| crystal | symmetry | case | functional | result | experimental value |
|---|---|---|---|---|---|
| trigonal Rb2PdC2(11-20) | #164 | 10.9 Å film | r2SCAN | calculated minimum direct band gap 1.432 eV | bulk Rb2PdC2 (P-3m1): smallest direct gap = 2.77 eV (powder, diffuse reflectance) |
| TaNbO5 | Pm | Br substituting for O (next to 2 Ta), 1 in 20 | r2SCAN | calculated widest gap in the density of states around EF 2.189 eV; calculated HOMO-LUMO gap 0.000 eV | - |
| tetragonal BSbO4(100) | #82 | 12.0 Å film | PBEsol | ionisation energy 6.60 eV | - |
| wurtzite cadmium(II) sulfide(11-20) | - | 4.2 Å film | r2SCAN | ionisation energy 6.40 eV | CdS (P63mc): ionisation energy = 7.21 eV |